C5H6AgN3O3 (P1): theory against experiment

### Volume
| source | value | notes |
|---|---|---|
| r2SCAN+rVV10 | 9.89 Å³/atom | calculated |
| measured | 10.51 Å³/atom | 173 K, diffraction |